{"formula": "T2-phase B2GeTa5", "xc": "DFT (PBE)", "ΔE_f [eV/atom]": -0.59}
{"formula": "BMnPt2", "sg": "C2/m, monoclinic", "xc": "DFT (PBE)", "ΔE_f [eV/atom]": -0.23}
{"formula": "Au2Ca2In", "sg": "C2/c, monoclinic", "xc": "r2SCAN meta-GGA", "net magnetization [Bohr magnetons per atom]": 0.00}
{"formula": "TeO2", "sg": "P62", "xc": "r2SCAN meta-GGA", "mean atomic volume [Å3/atom]": 18.1, "measured": "TeO2 (P41212): volume 14.66 Å³/atom (diffraction)"}
{"formula": "Mn2RbS2", "sg": "I4/mmm, tetragonal", "xc": "DFT (PBE)", "net magnetization [Bohr magnetons per atom]": 0.00}
{"formula": "Cs2MnCrO4", "sg": "I-4", "xc": "DFT (PBE)", "mean atomic volume [Å3/atom]": 19.0}
{"formula": "B2HgS4", "sg": "Ama2, orthorhombic", "xc": "HSE06 hybrid DFT", "calculated bandgap [eV]": 1.44}
{"formula": "lithium selenogallate", "sg": "I-42d, tetragonal", "xc": "HSEsol", "calculated bandgap [eV]": 3.18, "measured": "band gap 3.3 eV (powder, diffuse reflectance)"}
{"formula": "double perovskite InO6Sr2Ta", "xc": "HSE06 hybrid DFT", "calculated bandgap [eV]": 5.87, "measured": "band gap 3.84 eV (powder, diffuse reflectance)"}
{"formula": "Ac2BaS4", "sg": "I-42d, tetragonal", "xc": "r2SCAN meta-GGA", "mean atomic volume [Å3/atom]": 27.5}
{"formula": "CrLa2O8Tc", "sg": "P-1, triclinic", "xc": "r2SCAN meta-GGA", "mean atomic volume [Å3/atom]": 13.1}
{"formula": "Mg5In2", "sg": "Ibam", "xc": "r2SCAN meta-GGA", "ΔE_f [eV/atom]": -0.12}
{"formula": "CsF6Mn2", "sg": "Imma, orthorhombic", "xc": "r2SCAN+U", "mean atomic volume [Å3/atom]": 16.6}
{"formula": "Pd2Sb", "sg": "Pnma, orthorhombic", "xc": "r2SCAN meta-GGA", "mean atomic volume [Å3/atom]": 17.5}
{"formula": "mercury(II) orthoborate", "sg": "R-3c, rhombohedral", "xc": "r2SCAN meta-GGA", "mean atomic volume [Å3/atom]": 14.0, "measured": "volume 13.55 Å³/atom (293 K, diffraction)"}
{"formula": "MgB2O4", "sg": "Ama2", "xc": "PBEsol, Reuss's bound at 300 K", "bulk modulus in the Reuss approximation at 300 K calculated with the PBEsol functional [GPa]": 165}